First-principles data

PBE predicts that NaCl-type SnSe has a Hill shear modulus of 29.61 GPa, a Hill-averaged Young's modulus of 73.86 GPa, a stiffness matrix element C11 of 123.6 GPa, a stiffness matrix element C12 of 11.24 GPa, a stiffness matrix element C44 of 18.71 GPa and a Hill-averaged Poisson ratio of 0.247. Measurements on SnSe (Pnma) find a shear modulus of 9.7 GPa (ultrasonic pulse echo). Measurements on SnSe (α, Pnma) find a Young's modulus of 39 GPa and a Poisson's ratio of 0.22.

TPSS gives rock-salt LaSe (Fm-3m) a DOS near EF (about ±0.2 eV) of 0.605 states/eV per atom and a mean Fermi speed of 6.834 10⁵ m/s.

HSE06@PBE gives ordered Al0.5Ga0.5As (P3m1) (using the AlGaP2 cell parameters) a calculated Eg (direct) of 2.074 eV.

r²SCAN predicts that LiNaCl2 (R-3m) (at 9 GPa) has a calculated Eg (direct) of 7.475 eV.

MEAM (force field) predicts that Fe1 Pt3 (P4/mmm) (pressure: 3 GPa) has an average volume per atom of 14.0 A^3/atom. As measured, Fe1 Pt3 (Pm-3m) at ambient pressure has a volume of 14.42 Å³/atom (diffraction).

PBEsol gives Br1 Cl2 Na3 (I4/mmm) (+3% (110) biaxial strain, out-of-plane dimension fixed) a static dielectric constant ε0 of 7.9.

PBE predicts that Na1 O1 (Immm) (-3.6% (010) biaxial strain, out-of-plane dimension fixed) has a mean nearest-neighbour distance of 1.923 angstrom, a smallest first-neighbour distance of oxygen of 1.534 angstrom and a maximum first-shell bond length around oxygen of 1.534 angstrom.

PET-OMat-S (machine-learned potential) gives Au3 Ni3 Sn2 (R-3m) ((11-20) in-plane biaxial strain of +0.75%) an average volume per atom of 16.7 A^3/atom.